First-principles data

formula; space group; system; functional; remark; result; experiment
Ni2ZnCa2; Immm; -; HSE06; -; formation enthalpy -0.19 eV per atom; -
PtTeF2; P21/m; -; SCAN+rVV10; -; mh* (harmonic average over directions) 0.724 m_0; -
Sc3In3Al2N8; P2/m; -2% uniaxial strain along [010]; HSE06; -; calculated direct band gap 3.421 eV; -
Cd4BeTe5; I-4; at 2 GPa; B3LYP; -; calculated direct band gap 2.329 eV; -
NiV3; Pm-3n; -; r2SCAN; -; "ν (Hill average) 0.293; longitudinal sound speed in the polycrystalline material 7.085 km/s; vt (polycrystal) 3.831 km/s; Debye temperature from elastic wave velocities 548.5 K"; -
Zn3PdRh2; P4/mmm; -; r2SCAN; without LO-TO splitting; maximum zone-center phonon frequency (no LO-TO splitting) 226 cm⁻¹; -
Ni3InSn2; P6/mmm; -; vdW-DF-cx; -; lowest Γ-point phonon frequency excluding acoustic modes (imaginary reported as negative) 76.19 cm⁻¹; -
AuPdRb2F6; Fm-3m; -; HSE06; doubtful: a missing or small moment may come from starting with too little spin, or none; electronic DOS in a window of about ±0.2 eV centered on the Fermi energy 0.233 states/eV per atom; -
GaCsTe2; C2/c; -; optB86b-vdW; doubtful: it includes the strain energy of another functional's geometry; formation enthalpy -0.72 eV per atom; -
Zn4BeSeTe4; Imm2; -; PBEsol; -; mean atomic volume 25.5 Å³ per atom; -
Al2GaZr; I4/mmm; -; r2SCAN; without LO-TO splitting; maximum zone-center phonon frequency (no LO-TO splitting) 305 cm⁻¹; -
CsHF; C2/m; at 1.5 GPa; DD-RSH-CAM; -; calculated energy band gap 10.75 eV; -
Pb5S2Te3; C2/m; -; r2SCAN; -; avg. 1NN shell distance (Pb site) 3.156 Å; -
TlIn3P2Bi2; C2; -; MACE-MPA-0 (machine-learned potential); -; mean atomic volume 32.8 Å³ per atom; -
SbSO3F; P21/m; -; PBEsol; -; calculated direct band gap 3.594 eV; -
Cu2MgSiS2Se2; C2; -; HSE06; -; calculated energy band gap 2.50 eV; -
CsCl-type cobalt aluminide; -; +3% biaxial strain in the (111) plane; MACE-MPA-0 (machine-learned potential); -; "strain-induced change in total energy 25.16 meV per atom; average in-plane stress (tensile positive) 10.90 GPa"; -
W4NbTa3; Cmmm; -; HSE06; -; calculated energy band gap 0.00 eV; -
Ga2AgPt2; P-3m1; -; HSE06; -; formation enthalpy -0.49 eV per atom; -
Cu4CaP2; R-3m; -; r2SCAN; -; "unit-cell edge length a 3.994 Å; c-axis length 22.37 Å; theoretical density 5.742 g/cm^3; average nearest-neighbor distance 2.424 Å; minimum first-shell coordination distance d_min of P 2.326 Å; longest P bond length in the first coordination shell 2.344 Å"; -
Co2Zn2Ge; P-3m1; -1.6% uniaxial strain along [11-20]; r2SCAN; without LO-TO splitting; maximum zone-center phonon frequency (no LO-TO splitting) 303 cm⁻¹; -
PdK2O2; Immm; -; r2SCAN; -; "unit-cell edge length a 3.137 Å; lattice parameter b 6.052 Å; c-axis length 8.508 Å; theoretical density 4.453 g/cm^3; average nearest-neighbor distance 2.335 Å"; a = 8.523, b = 6.089, c = 3.119 Å (X-ray diffraction, on the paper's own axes), density 4.436 g/cm³ (X-ray density, X-ray diffraction)
Ag2In2Se3S; Pm; -; HISS; -; alloy formation enthalpy from the Pmn21 parent compounds AgInS2 and AgInSe2 -2.249 meV per atom; -
Ta2Si3C5; P3m1; -; r2SCAN; -; lowest Γ-point phonon frequency excluding acoustic modes (imaginary reported as negative) 62.61 cm⁻¹; -